| crystal | space group | case | theory | remark | result | expt. |
|---|---|---|---|---|---|---|
| InAu3O2 | R-3m | - | PBEsol | - | a-axis lattice constant 6.248 Å; c lattice constant 10.05 Å; D_calc 10.81 g/cm³; average nearest-neighbour interatomic distance 2.095 Å; closest atom–atom distance 2.030 Å | - |
| W₃Mo | Cmmm, No. 65 | (010) facet, film 8.9 angstroms in thickness | PBEsol | - | average nearest-neighbour interatomic distance 2.663 Å; separation of the film's two opposite outermost atomic planes 6.556 Å; closest atom–atom distance 2.652 Å | - |
| Al₂Si₂O₇ | C2/c, No. 15 | (001) facet, film 4.4 angstroms in thickness | r2SCAN | - | average nearest-neighbour interatomic distance 1.622 Å; separation of the film's two opposite outermost atomic planes 3.457 Å; closest atom–atom distance 1.599 Å | - |
| ScAuSi | P6̄m2, No. 187 | (112̄0) facet, film 4.2 angstroms in thickness | r2SCAN | - | DOS within ~0.2 eV of EF 0.774 states/eV per atom | - |
| Ag₂GeO₃ | Pmmn, No. 59 | (100) facet, film 7.6 angstroms in thickness | PBEsol | - | electron work function 5.4 eV | - |
| Ti₄Si₃Ge | Fmmm, No. 69 | neutral Si vacancy defect (v_Si) (next to 4 Si and 8 Ti), simulation box of 32 atoms | PBE | - | DOS within ~0.4 eV of EF 0.722 states/eV per atom | - |
| Ni₄GeSi | Pmn2₁, No. 31 | (100) facet, film 7.5 angstroms in thickness | PBEsol | - | electron work function 5.0 eV | - |
| Zr₂CN | R3̄m, No. 166 | O substituting for N (O_N), 1 out of 7 | PBEsol | - | a-axis lattice constant 3.262 Å; c lattice constant 16.00 Å; average distance from the dopant site to its 6 nearest neighbors 2.359 Å; relative change in mean atomic volume 0.035 % | - |
| WSi₃C₄ | P3m1, No. 156 | (112̄0) facet, film 4.7 angstroms in thickness | PBE | - | average nearest-neighbour interatomic distance 1.838 Å; separation of the film's two opposite outermost atomic planes 3.280 Å; closest atom–atom distance 1.772 Å | - |
| δ-TiH₂ | - | (110) facet, film 7.7 angstroms in thickness | RPBE | doubtful: it includes the strain energy of another functional's geometry | γ_surf 1.6 J m⁻² | - |
| YMn₆SnGe₅ | P6̄m2, No. 187 | - | PBE | - | net spin moment 0.9 μB/atom | - |
| MgAl₂H₈ | P3̄m1, No. 164 | - | HSEsol | - | computed minimum direct energy gap 6.111 eV | - |
| Zn₃SeTe₂ | P3m1, No. 156 | neutral antisite Te on the Se sublattice (Te_Se) (site 2 of 2), 36-atom simulation cell, with respect to the elemental phases | r2SCAN | - | energy of formation 0.4 eV | - |
| 24R-SiC | - | N substituting for C (N_C) (site 5 of 8), 12.5% N substitution | PBEsol | - | computed electronic gap between occupied and empty levels 0.000 eV | - |
| Be₄NiSi | F4̄3m, No. 216 | - | PBEsol | doubtful | DOS within ~0.4 eV of EF 0.253 states/eV per atom | - |
| NiCuSi | F4̄3m, No. 216 | - | r2SCAN | - | DOS within ~0.4 eV of EF 0.453 states/eV per atom | - |
| Hf2ZrSi3N8 | P1 | neutral Si-on-Hf antisite (site 1 of 2), 28-atom cell, from the pure elements | PBEsol | - | energy of formation 2.3 eV | - |
| Ca₄SeS₃ | Pm3̄m, No. 221 | - | r2SCAN | - | compression modulus 58 GPa | - |
| YScAlInN₄ | Pmm2, No. 25 | - | LDA | - | ΔHf -1.3 eV per atom | - |
| CuCrS₂ | R3m, No. 160 | - | PBEsol | - | max. atomic spin moment ms 2.816 μB | ordered moment = 2.37 μB (for Cr, by neutron diffraction) |
| Ta₂NbGe₆ | C222, No. 21 | - | MACE-MPA-0 (machine-learned potential) | without LO-TO splitting | ω_max(Γ) 248 cm⁻¹ | - |
| CsKPtC2 | P3m1 | - | PET-MAD-S 1.6 (machine-learned potential) | - | mean atomic volume 27 Å³/atom | - |
| Na₂CdSn | P6₃/mmc, No. 194 | neutral Na vacancy defect (v_Na), 32-atom simulation cell, with respect to the elemental phases | PET-MAD-S 1.6 (machine-learned potential) | - | energy of formation 0.8 eV | - |
| InBi | F-43m | - | LDA | - | DOS within ~0.4 eV of EF 0.092 states/eV per atom | - |
| beta-NaS | - | - | PBE | - | ΔHf -0.8 eV per atom | formation enthalpy = -398 kJ/mol for Na2S2 (powder, 298.15 K, experimental value quoted from the National Bureau of Standards tables) |
| Cu₄Al | R3̄m, No. 166 | - | SevenNet-0 (machine-learned potential) | - | mean atomic volume 12 Å³/atom | - |
| Cs₂AgInCl₆ double perovskite | - | - | PBE+D3 | - | computed band gap 1.0 eV | - |
| Ti₂VMoN₂ | Imm2, No. 44 | (100) facet, film 6.0 angstroms in thickness | PBEsol | - | DOS within ~0.2 eV of EF 0.997 states/eV per atom | - |
| wurtzite BN | - | Ge substituting for B (Ge_B), 1 out of 18 | PBEsol | - | a-axis lattice constant 2.577 Å; c lattice constant 4.290 Å; average distance from the dopant site to its 4 nearest neighbors 1.814 Å; relative change in mean atomic volume 4.819 % | - |
| BaSrHf₂O₆ | Cmcm, No. 63 | - | rSCAN | - | computed band gap 4.1 eV | - |
| NbMo₂S₃Se₃ | P3m1, No. 156 | neutral antisite Mo on the Nb sublattice (Mo_Nb), 36-atom simulation cell, with respect to the elemental phases | PBE+D3(BJ) | - | energy of formation 0.4 eV | - |
| SrCl₂ | - | slab cut parallel to the (010) plane, ≈13 Å thick, Cl → I substitution at the outermost Cl sites | PBEsol | - | electron affinity χ 2.9 eV | - |